Compound & Symmetry & System & Functional & Remark & Calculated minimum direct band gap [eV] & measured \\
\hline
CuAu-ordered GaInSb2 & - & P = 1.5 GPa & HSE06 & - & 0.509 & Ga0.5In0.5Sb (alloy, F-43m) at ambient pressure: band gap 0.34 eV \\
orthorhombic KLaSn2O6 & Amm2, #38 & constrained to the KLaTi2O6 lattice & HSEsol & - & 5.525 & - \\
Mg2SnBr6 & - & sheet, -1.6% in-plane biaxial strain & HSE03 & - & 3.821 & - \\
fluorite-type SnO2 & Fm-3m & - & LDA & doubtful: the gap is so narrow that the bands may be crossed or inverted & 1.560 & SnO2 (P42/mnm): band gap 3.7 eV (n-type) \\
PbZrO3 & Amm2 & +1.12% shear strain between [001] and [010] & HSE06@PBE & - & 3.957 & - \\
trigonal Ca3SiS & P3m1, #156 & P = 2 GPa & PBEsol & - & 0.670 & - \\
Ba2AsTaO6 & Fm-3m & - & HSEsol & - & 3.244 & - \\
tin disulfide & - & sheet & PBEsol & - & 1.119 & - \\
B8 magnesium telluride & - & ε_biax = -1% in the (10-10) plane & GW (G₀W₀@PBE) & - & 2.991 & unstrained MgTe (F-43m): band gap 3.5 eV (quoted in the Experimental column of Table 1) \\
AlB3N4 & Pmm2 & at 1.5 GPa & GLLB-SC & - & 5.146 & - \\
monoclinic WMoS2Te2 & Cm, #8 & ε_biax = +0.75% in the (100) plane & GW (G₀W₀@PBEsol) & - & 1.398 & - \\
rhombohedral La2YAlO6 & R-3, #148 & - & HSE06 & - & 6.228 & - \\
CrSe2 & P63/mmc & +1% biaxial strain in the (0001) plane & PBE0 & - & 1.834 & CrSe2 (1H (trigonal prismatic) monolayer, P63/mmc): band gap 0.75 eV (monolayer, film, nanostructure, scanning tunneling spectroscopy) \\
tetragonal GaAlAs2 & P-4m2, #115 & - & HSE06 & - & 1.871 & - \\
beta-cristobalite SiO2 & I-42d & +1% biaxial strain in the (001) plane, other dimensions held & HSE06@PBE & - & 7.468 & unstrained SiO2 (P42/mnm): optical gap 8.75 eV (single crystal, 290 K, optical absorption threshold) \\
MgCdZnO3 & P-3m1 & -2% biaxial strain in the (11-20) plane & HSE06 & - & 2.671 & - \\
ilmenite-type sodium bismuthate & - & - & HSE06@PBE & - & 2.706 & - \\
ZrTiS4 & P-4m2 & - & PBEsol & - & 0.284 & - \\
Janus SnSSe & P3m1, #156 & - & PBE0 & - & 2.596 & - \\
monoclinic Al3BN4 & Pm, #6 & P = 8 GPa & PBE & - & 4.430 & - \\
cubic potassium hexaiodoplatinate & - & - & PBE & - & 0.389 & K2PtI6 (P4/mnc): optical gap 1.36 eV (powder) \\
rock-salt SnTe & Fm-3m & - & r2SCAN & doubtful: the gap is so narrow that the bands may be crossed or inverted & 0.132 & band gap 0.18 eV (NaCl type, at L) \\
thortveitite-type Mg2As2O7 & C2/m & - & HSE06@PBE & - & 4.928 & - \\
tetragonal lead titanate & P4mm, #99 & - & HSE03 & - & 3.305 & - \\
InBN2 & R3m & - & HSE03 & - & 1.689 & - \\
orthorhombic Ge2SSe & Pmn21, #31 & ε_biax = -1.5% in the (010) plane, all other strains zero & GLLB-SC & - & 1.373 & unstrained Ge2SSe (alloy, Pnma): smallest direct gap 1.38 eV (polarised absorption and photoreflectance) \\
trigonal lanthanum yttrium oxide & P3m1, #156 & P = 10 GPa & GW (G₀W₀@PBE) & - & 6.010 & - \\
zinc-blende copper(I) iodide & - & - & LDA (VWN) & - & 1.050 & band gap 3.0 eV \\
monoclinic Al4PAs3 & Cm, #8 & - & GLLB-SC & - & 3.030 & - \\
cubic perovskite barium zirconate & - & ε_biax = -1.5% in the (001) plane & HSE06 & - & 4.878 & unstrained BaZrO3 (cubic perovskite, Pm-3m): smallest direct gap 5.3 eV (Γ-Γ) \\
Li2TaAsO6 & R3 & - & GLLB-SC & - & 5.134 & - \\
orthorhombic MgCdHF3 & Cmcm, #63 & - & HSE06+D3(BJ) & - & 6.385 & - \\